cubic perovskite lead titanate, starting from the Pm-3m structure
functional: PBEsol
formation energy from the elements: -2.38 eV/atom
lab value: PbTiO3 (P4mm): formation enthalpy = -1191 kJ/mol (single crystal, 298 K, Knudsen effusion mass spectrometry with DSC heat capacities)

Cd₃Zn₃Se₂Te₄ [P3m1]
functional: HSE06@PBE
calculated electronic band gap: 0.86 eV

ordered In₀.₅Al₀.₅As [P3m1]
functional: HSE06
calculated minimum vertical band gap: 1.150 eV

intermetallic RuFe₂Ni [P4/mmm], P = 5 GPa
functional: PBE
net spin moment: 1.36 μB per atom

silver hafnium molybdenum oxide Ag₂HfMoO₆ [R3̄]
functional: PET-OMAD-S (machine-learned potential)
cell volume per atom: 11.9 Å³/atom

cadmium tin antimonide CdSnSb₂ [R3m], biaxial ε∥ = -1.5%, (0001) plane
functional: PBE
cell volume per atom: 36.3 Å³/atom

intermetallic RuIr [P6̄m2]
functional: r2SCAN+rVV10
near-Fermi-level density of states (DOS, window half-width ≈ 0.2 eV): 0.848 states/eV per atom
average Fermi velocity: 5.741 10⁵ m/s

Mg₆SSe₅ [R3]
functional: r²SCAN
Debye characteristic temperature from elastic data: 272.8 K

intermetallic WRuIrCo [Pmmm], uniaxially strained by +1.5% along [100], zero transverse strain
functional: PBEsol
remark: without LO-TO splitting
top zone-centre optical mode: 214 cm^-1

intermetallic BaPb₃ [R3̄m], +2% uniaxial deformation along [0001]
functional: PET-MAD-S 1.6 (machine-learned potential)
strain energy: 1.880 meV per atom
axial stress under uniaxial loading (tensile positive): 0.878 GPa

M'-type dysprosium tantalate, biaxial ε∥ = +1%, (010) plane
functional: PBEsol
distance from dysprosium to the furthest atom in its first coordination sphere: 2.496 Å
relative change in the (010) interplanar spacing: -0.947 %

intermetallic PdPtSn₂ [Pmn2₁]
functional: PBEsol
cell volume per atom: 19.1 Å³/atom

tantalum titanium carbide Ta₄Ti₃C₇ [Cm]
functional: SevenNet-0 (machine-learned potential)
bulk modulus: 280 GPa

intermetallic MnCoPtNi [Pmmm]
functional: PBEsol
distance from platinum to the furthest atom in its first coordination sphere: 2.579 Å

intermetallic Zr₂PtNi [Amm2], biaxial ε∥ = +1.5%, (001) plane
functional: PET-OMAD-S (machine-learned potential)
cell volume per atom: 17.8 Å³/atom

HfTiNbN3 [I4mm]
functional: PET-OMat-S (machine-learned potential)
min. optical phonon freq. at Γ (imag. as negative): 121.9 cm^-1

tantalum disulfide [R3̄m], biaxial ε∥ = -0.5%, (0001) plane
functional: PBE+D3(BJ)
a: 3.311 Å
lattice parameter c: 35.27 Å
mass density: 7.290 g/cm3
mean nearest-neighbour (NN) spacing: 2.463 Å
minimum first-shell coordination distance d_min of Ta: 2.462 Å
distance from tantalum to the furthest atom in its first coordination sphere: 2.464 Å
lab value: unstrained TaS2 (2s, P63/mmc): density = 6.93 g/cm³ (x-ray); unstrained TaS2 (delta, R-3m): a = 3.34, c = 35.94 Å

ordered GaP₀.₅As₀.₅ [Pmm2]
functional: r2SCAN+D3(BJ)
remark: doubtful: it includes the strain energy of another functional's geometry
E_rel (reference: Pm ordering, 56% unlike pairs): 2.297 meV per atom

Mg2Zn3O5 [Cm], -0.5% biaxial strain in the (001) plane
functional: r²SCAN
calculated electronic band gap: 2.09 eV
lab value: Zn0.6Mg0.4O (alloy, wurtzite, P63mc): optical gap = 4.35 eV (film, 298 K, direct-gap plot, excitonic edge, barrier layer, optical transmittance)

ZrNb2MoN4 [Cm], +3% biaxial strain in the (100) plane
functional: LAK
near-Fermi-level density of states (DOS, window half-width ≈ 0.2 eV): 0.240 states/eV per atom

manganese cobalt nitride Mn₂Co₂N [Cmmm], [010]–[100] shear strain: +3%
functional: PBEsol
largest local spin magnetic moment μ_spin: 2.067 μ_B

gallium aluminum oxide GaAlO₃ [R3c]
functional: rev-vdW-DF2
cell volume per atom: 9.3 Å³/atom

ordered Hf₀.₂₅Zr₀.₇₅O₂ [Pm], biaxial ε∥ = +1.2%, (001) plane
functional: PBEsol
distance from zirconium to the furthest atom in its first coordination sphere: 2.253 Å
relative change in the (001) interplanar spacing: -1.112 %

GeSb2SeTe3 [R3m], -1% biaxial strain in the (0001) plane
functional: rVV10
strain energy: 1.398 meV per atom
mean in-plane normal stress in the tension-positive convention: -0.712 GPa